Calculated properties

Experiment gives Co4N (Pm-3m) an ordered moment of 1.75 μB (film, for Co, 17 K, polarised neutron reflectivity at 0.5 T). Within r2SCAN meta-GGA, tetracobalt nitride in No. 221 (+3% biaxial strain in (111), no Poisson relaxation) is found to have an electronic density of states near the Fermi level (within about 0.2 eV) of 0.908 states/eV per atom, a spin polarization near the Fermi level of -80.11 %, a largest on-site spin moment of 2.119 Bohr magnetons, a strain-induced change in total energy of 25.84 meV/atom and a mean in-plane stress σ∥ (positive = tensile) of 12.75 GPa.

Within DFT (PBEsol), V2MoPd in No. 129 (remark: without LO-TO splitting) is found to have a highest-frequency Γ mode without LO–TO splitting of 306 cm^-1.

CaLaCoGa in F-43m was studied in DFT (PBEsol) (remark: not the ground state; without LO-TO splitting), where its highest-frequency Γ mode without LO–TO splitting equals 194 cm^-1.

RuAg in No. 51 was studied in HSE06 hybrid DFT, where its V/N equals 15.8 Å³/atom.

Within HSE06 hybrid DFT, GeSi3 in No. 148 (+0.5% [0001] uniaxial strain) (remark: doubtful) is found to have a calculated direct band gap of 0.279 eV.

Within optB86b-vdW, HfZrTiN3 in No. 187 is found to have an electronic density of states near the Fermi level (within about 0.4 eV) of 0.295 states/eV per atom.

Within r2SCAN meta-GGA, PbSnSSe in No. 160 ((0001) plane strained biaxially by -1%) (remark: doubtful) is found to have a unit-cell parameter c of 20.99 angstrom, a ⟨dNN⟩ of 2.953 angstrom, a minimum first-shell distance around S of 2.915 angstrom, a longest S bond length in the first coordination shell of 2.986 angstrom and an εzz (z normal to the (0001) plane) of 1.028 %.

Within r2SCAN meta-GGA, Ba3Lu4O9 in R32 (+3.6% shear strain between [11-20] and [1-100]) is found to have a lowest zone-center optical phonon frequency (negative if imaginary) of 24.47 cm^-1, an average ε∞ of 4.027 and a long-wavelength index of refraction (isotropic average) of 2.007.

Within DFT (PBEsol), Ti3TaIn2 in No. 123 is found to have an incompressibility of 119 GPa.

Pd6AgAu3In2 in No. 8 was studied in DFT (PBEsol), where its incompressibility equals 169 GPa.

CdBe4S4Se in No. 160 was studied in DFT (PBEsol), where its formation enthalpy equals -0.86 eV/atom.

Within BLYP, LiIrTe2 in P-3m1 is found to have a lowest zone-center optical phonon frequency (negative if imaginary) of 127.7 cm^-1.

Within HISS+SOC, Pb5CdS5Se in No. 156 is found to have a calculated direct band gap of 0.669 eV.

Within HSE03, LaMn2Ge2N in No. 65 ((001) plane strained biaxially by -1%) is found to have a total magnetic moment per atom of 0.00 μ_B/atom.

Within DFT (PBEsol), MgGaScSe2Te2 in No. 5 (using the MgGaAlSe2Te2 cell parameters) (remark: without LO-TO splitting) is found to have a highest-frequency Γ mode without LO–TO splitting of 297 cm^-1.

Zr2B in R3m was studied in rev-vdW-DF2, where its electronic density of states near the Fermi level (within about 0.2 eV) equals 0.812 states/eV per atom.

Sc2RuIn in P4/mmm was studied in SG4, where its calculated band-gap energy equals 0.00 eV.

Within DFT (PBEsol), LiSb3O4Cl2 in No. 38 is found to have a V/N of 16.2 Å³/atom.

Zn3SiGe2P6 in No. 5 was studied in PET-MAD-S 1.6+D3(BJ) (machine-learned potential), where its isotropic aggregate VS equals 3.523 km s⁻¹ and its Debye temperature from elastic constants equals 433.9 K.

Within r2SCAN meta-GGA, LaPd2Al3 in No. 191 is found to have a formation enthalpy of -0.89 eV/atom.

TiNbSi3C5 in P3m1 was studied in r2SCAN meta-GGA, where its ρ_calc equals 4.048 g cm⁻³, its ⟨dNN⟩ equals 1.928 angstrom, its cell length a equals 3.180 angstrom, its unit-cell parameter c equals 13.35 angstrom and its avg. NN distance at the Nb site (4 neighbors) equals 2.064 angstrom.

Tl2HSBr in No. 99 was studied in r2SCAN meta-GGA, where its V/N equals 26.5 Å³/atom.

CdCoSnSe4 in I-4 was studied in HSE06 hybrid DFT (remark: not the ground state), where its formation enthalpy equals -0.60 eV/atom.

φ-AgIn2 ((110) plane strained biaxially by -1.5%) was studied in r2SCAN meta-GGA, where its lowest zone-center optical phonon frequency (negative if imaginary) equals 45.68 cm^-1.

YNi2Al in No. 194 was studied in MACE-MPA-0 (machine-learned potential), where its c44 equals 46.73 GPa, its isotropic Poisson ratio (VRH) equals 0.259, its speed of sound (longitudinal, polycrystalline) equals 5.103 km s⁻¹, its isotropic aggregate VS equals 2.909 km s⁻¹ and its Debye temperature from elastic constants equals 375.2 K.

In experiments on WSe2 (P63/mmc) at ambient pressure, the electron mobility is 100 cm²/(V s). In experiments on WSe2 (layered dichalcogenide, P63/mmc) at ambient pressure, the electron mobility is 100 cm²/(V s) (in the basal plane, approximate). 2H-tungsten diselenide in No. 194 (under 1.5 GPa) was studied in PBEsol on HSE06 bands + SOC (remark: doubtful), where its isotropically averaged electron mobility μe at 300 K equals 247.5 cm²/Vs, its μn (⊥ c, T = 300 K) equals 242.2 cm²/Vs and its μe along c at 300 K equals 258.1 cm²/Vs.

Within AM05, chromium disilicide in No. 70 ((001) plane strained biaxially by +3%) is found to have a strain-induced change in total energy of 21.73 meV/atom and a mean in-plane stress σ∥ (positive = tensile) of 9.451 GPa.

MgVO3 in No. 63 (-3% axial strain along [001] at fixed cross-section) was studied in HISS, where its calculated band-gap energy equals 5.56 eV.

FeNi5 in No. 123 was studied in EAM (force field), where its V/N equals 11.0 Å³/atom.

Within DFT-LDA, LiPt2Au9 in No. 164 is found to have an electronic density of states near the Fermi level (within about 0.4 eV) of 0.339 states/eV per atom.

SrPbWMoO8 in No. 82 was studied in BEEF-vdW, where its calculated direct band gap equals 3.521 eV.

VMnAl2 in No. 216 (-2% [110] uniaxial strain) was studied in PET-OMat-S (machine-learned potential), where its lowest zone-center optical phonon frequency (negative if imaginary) equals 189.0 cm^-1.